| compound | space group | system | theory | remark | atomic volume [Å^3/atom] | experiment |
|---|---|---|---|---|---|---|
| intermetallic RuIn3 | P42/mnm | -0.75% (110) biaxial strain | r2SCAN | - | 22.3 | - |
| MnCr2SnO6 (manganese chromium tin oxide) | R3 | - | r2SCAN | - | 10.7 | - |
| C5H5Cl3Ti | P21/m | at 1.5 GPa | r²SCAN+D3(BJ) | - | 12.8 | C5H5Cl3Ti (P21/m) at ambient pressure: volume = 14.71 Å³/atom (296 K, diffraction) |
| NbAs (niobium arsenide) | I41md | - | TPSS | - | 17.7 | volume = 17.39 Å³/atom (diffraction) |
| S | I4/mmm | - | vdW-DF3-opt2 | - | 21.7 | S (Fddd): volume = 25.76 Å³/atom (298 K, diffraction) |
| CrNi2AuN | P4/mmm | - | r2SCAN | not the ground state; doubtful | 11.7 | - |
| C28H26N4S4 | P-1 | at 3 GPa | rVV10 | doubtful: the cell isn't fully relaxed | 8.7 | C28H26N4S4 (P-1) at ambient pressure: volume = 10.55 Å³/atom (133 K, diffraction) |
| MnRh2Cd4 | P4/mmm | - | HSE06 | - | 18.9 | - |